Calculated properties

formula	space group	system	method	remark	mean atomic volume [Å³ per atom]	experiment
V₂Se₅	No. 139	at 3 GPa	PET-OMat-S (machine-learned potential)	-	32.7	-
TiSi	No. 65	under uniaxial strain of +1.6% in the [001] direction	PBE	-	14.7	-
ordered Zr₀.₂₅Ti₀.₇₅O₂	No. 6	-	PBE	-	18.0	-
TaNbMoP3	Amm2	-	PET-OMat-S (machine-learned potential)	-	15.5	-
MgCo₃O₄	No. 156	-	PBEsol	not the ground state	11.2	-
MnCoNi2	Pmmm	-	PBEsol	-	10.7	-
LuYAl₂O₆	No. 155	-	r²SCAN	-	10.0	-
CdMnAsCl	R3m	-	PET-OMat-S (machine-learned potential)	not the ground state	27.7	-
ZrNiCu	No. 189	under uniaxial strain of -1.5% in the [11̄00] direction	PET-OMAD-S (machine-learned potential)	-	14.4	-
IrPtS₂Te₂	No. 8	-	PBE+D3(BJ)	-	20.0	-
SnSSe	No. 186	-	PBE+D3(BJ)	-	24.2	-
ThGa	Pnma	-1.5% uniaxial strain along [001]	PET-MAD-S 1.6 (machine-learned potential)	-	24.6	unstrained ThGa (Pnma): volume 25.58 Å³/atom (diffraction)
ordered GaP₀.₅As₀.₅	No. 8	under uniaxial strain of -0.8% in the [001] direction	PBEsol	-	21.2	-
ordered Si₀.₂₅Ge₀.₇₅O₂	No. 12	-	PBE	-	9.3	-
L12 NbRu3	Pm-3m	-	PET-OMat-S (machine-learned potential)	-	14.8	-
Ba₂TiSnO₆	No. 123	+1% isotropic strain within the (001) plane	r²SCAN	-	13.7	-